crystal; space group; system; functional; magnetization M [μB per atom]; experimental value
MnGaGe; P4/nmm; -1.6% uniaxial strain along [100]; DFT-PBEsol; 0.6; unstrained MnGaGe (P4/nmm): net moment = 0.553 μB/atom (at 4.2 K, from the saturation magnetisation)